First-principles data

compound & space group & system & method & remark & result & measured \\
\hline
trigonal HfZrSbAs & P3m1, No. 156 & - & AM05 & doubtful: it includes the strain energy of another functional's geometry & ΔH$_f$ -0.93 eV/atom & - \\
C46H26Br6N8O12 & P-1 & - & SevenNet-l3i5+D3(BJ) (machine-learned potential) & without LO-TO splitting & highest-frequency Γ mode without LO–TO splitting 3356 cm⁻¹ & - \\
orthorhombic Y$_2$TaN$_3$O & Immm, No. 71 & at 10 GPa & r2SCAN+D3(BJ) & - & atomic volume 12.9 A^3/atom & - \\
tetragonal CdZrN$_2$ & I4$_1$/amd, No. 141 & on the lattice of MgZrN2 & GGA-PBEsol & - & B$_0$ 315 GPa & - \\
rhombohedral CaY$_3$Al$_8$ & R3m, No. 160 & -3% biaxial strain in the (0001) plane, other dimensions held & r²SCAN & - & mean nearest-neighbour distance 2.864 Å; smallest first-neighbour distance of aluminum 2.696 Å; longest Al bond length in the first coordination shell 2.770 Å & - \\
trigonal LaScAl$_2$O$_6$ & P$\bar{3}$m1, No. 164 & +0.5% uniaxial strain along [11-20] & r²SCAN & - & median energy of optical transitions 9.642 eV; total energy per atom referenced to zero strain 0.099 meV atom⁻¹; uniaxial stress (tension positive) 0.607 GPa & - \\
Ni2In-type MnFeGe & P63/mmc & +2% uniaxial strain along [1-100] & r²SCAN & - & cell length a 4.222 Å; c-axis length 5.219 Å; mass per unit volume 7.745 g/cm³; mean nearest-neighbour distance 2.444 Å; longest Mn bond length in the first coordination shell 2.936 Å; average Poisson strain -1.855 % & unstrained MnFeGe (MnGeNi type, hexagonal, P63/mmc): a = 4.104, c = 5.223 Å \\
P4SeO7 & P-1 & - & r2SCAN+D3(BJ) & doubtful: it includes the strain energy of another functional's geometry & ΔH$_f$ -1.70 eV/atom & - \\
monoclinic BaNa$_2$GeSSe$_3$ & Cm, No. 8 & +2% biaxial strain in the (001) plane, other dimensions held & LMBJ & - & reciprocal of the direction-averaged inverse hole effective mass 1.372 m_0 & - \\
monoclinic Nb$_3$Ni$_2$AgAl$_{15}$ & Cm, No. 8 & - & SevenNet-0 (machine-learned potential) & - & ΔH$_f$ -0.21 eV/atom & - \\
orthorhombic Cs$_2$MgGe & Cmcm, No. 63 & - & SOGGA & - & lowest Γ-point phonon frequency excluding acoustic modes (imaginary reported as negative) 35.76 cm⁻¹ & - \\
tetragonal MnCoZn$_2$ & I4/mmm, No. 139 & - & GGA-PBEsol & doubtful & magnetocrystalline anisotropy K per atom (K > 0 for an easy axis) 0.091 meV atom⁻¹; MAE per unit volume (positive for easy-axis anisotropy) 1.187 MJ/m³ & - \\
tetragonal Hf$_2$MnIr$_2$NiAl$_2$ & P$\bar{4}$m2, No. 115 & on the lattice of Ti2MnIr2NiAl2 & DFT-LDA & - & N(E) within ~0.2 eV of E$_F$ 0.462 states/eV per atom & - \\
orthorhombic BeSe$_2$ & Pnnm, No. 58 & at 2 GPa & HSE & - & atomic volume 17.1 A^3/atom & - \\
trigonal RbLiSnF$_6$ & P312, No. 149 & - & MS2 & doubtful: it includes the strain energy of another functional's geometry & ΔH$_f$ -2.70 eV/atom & - \\
monoclinic Ta$_2$RhNi$_8$ & C2/m, No. 12 & - & r²SCAN & - & calculated band gap E$_g$ 0.00 eV & - \\
cubic AuSbAs & P2$_1$3, No. 198 & at 1 GPa & PBEsol+SOC & - & atomic volume 21.9 A^3/atom & - \\
anti-K2NiF4-type Ca$_4$Bi$_2$O & - & +2.4% shear strain between [001] and [100] & HSE & - & mean nearest-neighbour distance 2.718 Å; smallest first-neighbour distance of bismuth 3.249 Å; longest Bi bond length in the first coordination shell 3.381 Å & - \\
SnGe3SSe3 & I4mm & - & GGA-PBEsol & - & ΔH$_f$ -0.28 eV/atom & - \\
monoclinic Ba$_3$Au$_2$P$_4$ & C2/m, No. 12 & - & r²SCAN & - & ΔH$_f$ -0.94 eV/atom & - \\
B8 BeTe & - & at 10 GPa & SCAN & - & atomic volume 17.0 A^3/atom & - \\
triclinic Li$_4$Bi$_2$Al$_2$Se$_3$S$_5$ & P1, No. 1 & - & GGA-PBEsol & - & calculated direct gap E$_g$,dir 1.767 eV & - \\
trigonal Cr$_4$Zn$_2$CP & P$\bar{3}$m1, No. 164 & - & GGA-PBEsol & - & N(E) within ~0.2 eV of E$_F$ 1.001 states/eV per atom; near-E$_F$ spin polarization 1.38 %; Hill shear modulus 101.2 GPa; Young's modulus (Voigt–Reuss–Hill average) 255.5 GPa; elastic modulus C$_{11}$ 299.9 GPa; elastic modulus C$_{12}$ 81.31 GPa & - \\
cubic BiI & Pm$\bar{3}$m, No. 221 & - & DFT-LDA & - & ΔH$_f$ -0.32 eV/atom & BiI (C2/m): formation enthalpy = -13.33 kcal/mol (298 K) \\
cubic ScHfIrCo & F$\bar{4}$3m, No. 216 & - & vdW-DF & - & magnetization M 0.20 Bohr magnetons per atom & - \\
C24H12 & P21/c & at 3 GPa & HISS & - & calculated direct gap E$_g$,dir 3.100 eV & C24H12 (P21/c): optical gap = 2.8 eV (film, 100 nm, electron energy-loss spectroscopy) \\
trigonal Zn$_6$TeS$_5$ & P31m, No. 157 & - & WC & - & reciprocal of the direction-averaged inverse hole effective mass 0.384 m_0 & - \\
monoclinic C$_6$H$_4$ClNO & P2$_1$, No. 4 & +2% biaxial strain in the (100) plane & r2SCAN+D3(BJ) & - & longest N bond length in the first coordination shell 1.220 Å; relative change in the (100) interplanar spacing -0.885 % & - \\
orthorhombic Ag$_5$Pd$_5$Sn$_2$ & Pmmm, No. 47 & Pmmm order with 67% unlike pairs & MACE-MPA-0 (machine-learned potential) & - & atomic volume 17.3 A^3/atom & - \\
monoclinic Cd$_5$HgS$_3$Te$_3$ & Cm, No. 8 & +1.6% biaxial strain in the (001) plane & r²SCAN & - & electron band mass 0.09 m_0 & - \\
orthorhombic Sr$_3$Ni$_2$O$_5$ & Cmmm, No. 65 & - & SevenNet-l3i5 (machine-learned potential) & doubtful: it relaxed to a cell whose proportions differ from the given one's by over 8%; without LO-TO splitting & highest-frequency Γ mode without LO–TO splitting 428 cm⁻¹ & - \\
NbRhPtPd & P4mm & on the lattice of CrRhPtPd & r²SCAN & - & mean nearest-neighbour distance 2.692 Å; mean Nb-site bond distance (CN = 12) 2.712 Å & - \\